Calculated properties

Compound, Space group, Case, Functional, Remark, Result, lab value
InAlO3, "R32, No. 155", -, MACE-MPA-0+D3(BJ) (machine-learned potential), -, shear modulus (VRH average) 89.67 GPa; isotropic Young's modulus in the Voigt–Reuss–Hill (VRH) scheme 233.1 GPa; elastic stiffness coefficient c11 345.8 GPa; elastic stiffness coefficient c12 163.9 GPa; elastic stiffness coefficient c13 116.6 GPa; elastic stiffness coefficient c33 283.3 GPa, -
AuAg9In2, "Cmmm, No. 65", -, PET-MAD-S 1.6 (machine-learned potential), -, heat of formation 0.0 eV/atom, -
CdO, Fm-3m, at 12 GPa, TPSS, without LO-TO splitting, maximum zone-center phonon frequency (no LO-TO splitting) 323 cm-1, "CdO (rocksalt, Fm-3m) at ambient pressure: highest zone-centre phonon 262 cm⁻¹ (infrared measurements)"
AuAlTe2, P-6m2, -, PBE+D3(BJ), -, DOS within ~0.4 eV of EF 0.604 states/eV per atom, -